Simulation summary

formula & space group & system & functional & remark & result & experiment \\
\hline
ordered Ge0.5Sn0.5S2 & - & atomically thin sheet & optB88-vdW & - & average in-plane Young's modulus of the sheet 71.43 N/m & - \\
triclinic ordered Hf0.75Zr0.25O2 & P-1 & - & DFT (PBE) & - & CBM effective mass 0.92 m₀ & - \\
CdSe & P3221 & - & PBE+D3(BJ) & doubtful & Poisson's ratio νH in the Hill approximation 0.197 & CdSe (P63mc): Poisson's ratio = 0.37 \\
cubic thallous chloride & Fm-3m & uniaxial strain ε = +0.75% along [001] & DFT (PBE) & - & static εr 24.7 & unstrained TlCl (CsCl type (B2), Pm-3m): static permittivity = 32 (at 0.5-1 MHz) \\
monoclinic ordered Sn0.4Si0.6 & Cm & +2% biaxial strain parallel to (001) & GFN1-xTB (tight binding) & - & atomic volume 26.2 A^3/atom & - \\
tetragonal Be2CLi2S & P4mm & - & DFT (PBE) & - & lowest q = 0 optical phonon frequency ν_opt (minus sign if imaginary) 168.4 cm-1; mean electronic dielectric constant ε∞ 6.991 & - \\
orthorhombic boron nitride & Fmm2 & +1.5% (010) biaxial strain, out-of-plane dimension fixed & rev-vdW-DF2 & - & strain energy 12.78 meV per atom; mean in-plane normal stress in the tension-positive convention 15.04 GPa & - \\
monoclinic AlGaInP3 & Cm & uniaxial strain ε = -1.5% along [010] & RPBE & - & calculated energy band gap 1.58 eV & - \\
CdI2 & - & sheet, +1.5% biaxial strain in its plane & HSE06@PBE & - & calculated energy band gap 3.45 eV & - \\
MoSSe & - & sheet, -2% biaxial strain in its plane & PET-OMAD-S (machine-learned potential) & without LO-TO splitting & highest Γ-point phonon frequency 429 cm-1 & - \\
Au7Ag3Sn2Bi3 & P3m1 & at 4.5 GPa & TPSS & - & N(E) within ~0.4 eV of EF 0.341 states/eV per atom & - \\
ST12 germanium & - & - & DFT (PBEsol) & - & calculated energy band gap 0.43 eV & - \\
D022 NbPd3 & I4/mmm & +2.4% (100) biaxial strain, out-of-plane dimension fixed & DFT (PBE) & - & calculated energy band gap 0.00 eV & - \\
tetragonal Ba2O6SnZr & P4/mmm & - & HSE06@PBE & - & calculated energy band gap 3.96 eV & BaZr0.5Sn0.5O3 (alloy, Pm-3m): band gap = 4.2 eV (UV-vis diffuse reflectance at room temperature) \\
orthorhombic La2Li2PbSi2 & Cmc2_1 & - & DFT (PBEsol) & - & volumetric mass density 5.862 g cm⁻³; mean distance to the closest neighbouring atom 2.769 Å; cell parameter a 4.530 Å; b-axis length 19.30 Å; c 7.192 Å; mean distance between the lead site and the 3 closest atoms 2.683 Å & - \\
tetragonal NiRuSi4 & P4/mmm & +3% (110) biaxial strain, out-of-plane dimension fixed & DFT (PBEsol) & - & N(E) within ~0.2 eV of EF 0.363 states/eV per atom & - \\
trigonal AlAs3In2 & P3m1 & - & DFT (PBEsol) & - & G_VRH 30.16 GPa; isotropic Young's modulus in the Voigt–Reuss–Hill (VRH) scheme 77.64 GPa; elastic tensor component C11 106.8 GPa; elastic tensor component C12 40.82 GPa; elastic tensor component C13 34.17 GPa & - \\
tetragonal strontium aluminum tantalate & P4/mmm & +1.5% biaxial strain parallel to (110) & DFT (PBEsol) & - & strain energy 5.454 meV per atom; mean in-plane normal stress in the tension-positive convention 5.001 GPa & - \\
BaTi2FeF11 & I4/m & - & PBE+U & - & net magnetic moment μ 0.33 μB/atom & - \\
hexagonal BaLi2 & P6/mmm & - & PBE+D3 & - & ΘD (elastic) 164.2 K & - \\
hexagonal ordered Ta0.4Nb0.6N & P-6m2 & +2.4% (0001) biaxial strain, out-of-plane dimension fixed & DFT (PBEsol) & - & strain energy 30.26 meV per atom; mean in-plane normal stress in the tension-positive convention 18.21 GPa & - \\
monoclinic Hf3N6TaTi2 & C2/m & - & DFT (r2SCAN) & - & atomic volume 10.8 A^3/atom & - \\
cubic ordered AlP0.25As0.75 & P-43m & - & DFT (r2SCAN) & - & lowest q = 0 optical phonon frequency ν_opt (minus sign if imaginary) 108.8 cm-1 & - \\
CuZr & Pm-3m & +3% biaxial strain in the (111) plane & PET-OMat-S (machine-learned potential) & - & lowest q = 0 optical phonon frequency ν_opt (minus sign if imaginary) 130.9 cm-1 & - \\